{"compound": "Ge3N4", "space_group": "I-43d", "measured": "Ge3N4 (phase not stated): formation enthalpy -15.7 kcal/mol (298 K)", "method": "PBEsol", "formation energy [eV/atom]": -0.15}
{"compound": "VS", "space_group": "Pnma", "measured": "VS (phase not stated): formation enthalpy -45 kcal/mol (298 K)", "method": "HSE06", "remark": "doubtful: it includes the strain energy of another functional's geometry", "formation energy [eV/atom]": -1.03}
{"compound": "RuAsS", "space_group": "P2₁", "method": "PBEsol", "formation energy [eV/atom]": -0.58}
{"compound": "CaMgAg4Au", "space_group": "I-4m2", "method": "HSE06", "formation energy [eV/atom]": -0.27}
{"compound": "In₂TeSe", "space_group": "P-3m1", "system": "2D sheet, 1-layer", "method": "rev-vdW-DF2", "formation energy [eV/atom]": -0.31}
{"compound": "Bi₂SnIn₂", "space_group": "C2/m", "method": "HSE06", "remark": "doubtful", "formation energy [eV/atom]": 0.06}
{"compound": "Mo₄WS₄Se₆", "space_group": "Cm", "method": "N12", "remark": "doubtful: it includes the strain energy of another functional's geometry", "formation energy [eV/atom]": -0.77}
{"compound": "FeTi₃Zr₃Se₂", "space_group": "P31m", "method": "mBEEF", "remark": "doubtful: it includes the strain energy of another functional's geometry", "formation energy [eV/atom]": -0.62}
{"compound": "ZnSe", "space_group": "R3m", "measured": "ZnSe (F-43m): formation enthalpy -170 kJ/mol (give or take 0.022, at room temperature, by oxide-melt solution calorimetry)", "method": "r²SCAN", "formation energy [eV/atom]": -0.84}
{"compound": "Cu₅ZrHf₂", "space_group": "I4/mmm", "method": "PBEsol", "formation energy [eV/atom]": -0.13}
{"compound": "BiSbSeTe₂", "space_group": "R-3m", "system": "2D sheet, 1-layer", "method": "MACE-MPA-0+D3(BJ) (machine-learned potential)", "formation energy [eV/atom]": -0.18}
{"compound": "BaGe₃TeSe₃", "space_group": "Cm", "method": "HSE06", "remark": "doubtful: it includes the strain energy of another functional's geometry", "formation energy [eV/atom]": -0.59}
{"compound": "ScLu₃C₂F₄", "space_group": "Cm", "method": "r²SCAN", "formation energy [eV/atom]": -2.70}
{"compound": "Hf2As", "space_group": "P-62m", "method": "PET-OMAD-S (machine-learned potential)", "formation energy [eV/atom]": -0.82}
{"compound": "GeSbSe₃", "space_group": "R-3", "method": "r²SCAN", "remark": "doubtful: it includes the strain energy of another functional's geometry", "formation energy [eV/atom]": -0.28}
{"compound": "ZnMgLi₂Na₂Te₄", "space_group": "Cm", "method": "PET-MAD-S 1.6+D3(BJ) (machine-learned potential)", "formation energy [eV/atom]": -1.05}